Simulation summary

B1 CdO / DFT (LDA) / volume 12.6 Å³/atom; vs experimental value: volume 12.95 Å³/atom (diffraction)
RbSrSbCl6 (space group P312, No. 149) / r2SCAN+rVV10 / computed lowest direct band-gap energy E_dir 3.811 eV
CsBrF2 (space group R-3m, No. 166), +1.5% biaxial strain in (0001), no Poisson relaxation / DFT-HSE06 / computed energy band gap 4.77 eV
RbHg4P2Bi (space group R-3m) / PET-MAD-S 1.6 (machine-learned potential) / stiffness matrix element C44 13.22 GPa / Voigt-Reuss-Hill Poisson ratio ν_VRH 0.298 / aggregate compressional wave velocity V_P 2.713 km s⁻¹ / transverse elastic wave velocity in the polycrystal 1.454 km s⁻¹ / Debye characteristic temperature from elastic data 157.5 K
Cs6H4IBr (space group C2/m, No. 12) / DFT-PBEsol / ΔE_f -0.71 eV/atom
ordered RbLiTe0.5Se0.5 (space group Imma, No. 74) / SCAN (remark: doubtful: it includes the strain energy of another functional's geometry) / ΔE_f -1.29 eV/atom
LaY2Cd (space group Pmm2, No. 25) / MS-PBEl / mean density of states in a window of roughly ±0.2 eV centred on E_F 1.155 states/eV per atom / mean Fermi speed 2.372 10⁵ m/s
Pb2CdSn2S5 (space group R-3m, No. 166) / DFT-PBEsol (remark: without LO-TO splitting) / highest Γ-point phonon frequency 238 cm-1
NbPt3 (space group P4/mmm, No. 123), at the lattice parameters of MoPt3 / DFT-r2SCAN / phonon-limited in-plane resistivity ρ_ab at 300 K 7.812 uOhm cm / c-axis electron-phonon resistivity at 300 K 22.27 uOhm cm / λ 0.499 / electronic mean free path ℓ at 300 K 7.201 nm
Sc3SiO (space group P4/mbm, No. 127) / DFT-HSE06 / ΔE_f -1.61 eV/atom
CaSnSe2 (space group R-3m, No. 166) / DFT-HSE06 / effective mass of electrons 0.22 m0
Al3BN4 (space group P-43m, No. 215), +1% isotropic strain within the (110) plane / DD-RSH-CAM / computed energy band gap 5.42 eV
Cs4AuAgAs2 (space group C2/m) / DFT-HSE06 (remark: doubtful: it includes the strain energy of another functional's geometry) / ΔE_f -0.47 eV/atom
Sc2CdSe4 (space group Fd-3m, No. 227) / GLLB-SC / computed energy band gap 1.38 eV
WNb (space group R3) / DFT-r2SCAN / phonon-limited in-plane resistivity ρ_ab at 300 K 73.72 uOhm cm / c-axis electron-phonon resistivity at 300 K 72.30 uOhm cm / λ 0.701 / electronic mean free path ℓ at 300 K 2.524 nm
Hf3Zr2S6Se4 (space group P3m1), at 0.5 GPa / rVV10 / min. optical phonon freq. at Γ (imag. as negative) 14.20 cm-1
LaAu2Pt3 (space group Cmmm, No. 65) / DFT-PBEsol / electron-phonon resistivity at 300 K 27.7 uOhm cm
ordered CsSnBr2.5Cl0.5 (space group Pmc2_1, No. 26) / DFT-r2SCAN / ΔE_f -1.49 eV/atom
Ga2AlN2P (space group P3m1, No. 156) / DFT-PBEsol / stiffness matrix element C33 261.0 GPa / stiffness matrix element C44 60.80 GPa / Voigt-Reuss-Hill Poisson ratio ν_VRH 0.286 / theoretical Vickers hardness (H_v, empirical model) 10.23 GPa / aggregate compressional wave velocity V_P 7.032 km s⁻¹ / transverse elastic wave velocity in the polycrystal 3.853 km s⁻¹
gurimite (Ba3V2O8) / BLYP / volume 17.0 Å³/atom; vs experimental value: volume 15.88 Å³/atom (diffraction)
PtAlSn (space group F-43m, No. 216) / DFT-r2SCAN / volume 19.5 Å³/atom
Sc2Co2MnCuGe4 (space group C222, No. 21) / DFT-PBEsol / min. optical phonon freq. at Γ (imag. as negative) 72.00 cm-1
MgZn3S2Se2 (space group R-3m), on the lattice of MgCd3S2Se2 / DFT-r2SCAN / average nearest-neighbour interatomic distance 2.742 Å / average of the 6 shortest interatomic distances from the Zn site 2.757 Å
Mn2FeCoAs8 (space group C2/m) / MACE-MPA-0 (machine-learned potential) / incompressibility 111 GPa
Rb3AsO4 (space group P6_3, No. 173) / DFT-r2SCAN / stiffness matrix element C33 17.38 GPa / stiffness matrix element C44 6.92 GPa / Voigt-Reuss-Hill Poisson ratio ν_VRH 0.349 / aggregate compressional wave velocity V_P 1.980 km s⁻¹ / transverse elastic wave velocity in the polycrystal 0.954 km s⁻¹ / Debye characteristic temperature from elastic data 107.4 K
CsAgMgTe2 (space group I-4m2, No. 119), uniaxially strained by -1.5% along [100] / PET-OMat-S (machine-learned potential) / volume 34.4 Å³/atom
MgCd2SSe2 (space group P3m1, No. 156) / DFT-r2SCAN / harmonic average of the effective mass of holes over crystal directions 0.581 m0
Ti4ZnInN2 (space group P-6m2, No. 187), uniaxially strained by -3% along [1-100] / DFT-PBEsol / min. optical phonon freq. at Γ (imag. as negative) 78.10 cm-1
LuAu2GaS4 (space group I-4, No. 82) / DD-RSH-CAM+SOC / computed energy band gap 1.95 eV
Nb3MoRu2 (space group Cmmm, No. 65), -0.75% isotropic strain within the (001) plane / SOGGA / computed energy band gap 0.00 eV
TiRuRhAl (space group F-43m, No. 216) / PET-OMAD-S (machine-learned potential) / volume 13.6 Å³/atom
CaAgGa3 (space group I-4m2) / DFT-PBEsol / electron-phonon resistivity at 300 K 16.3 uOhm cm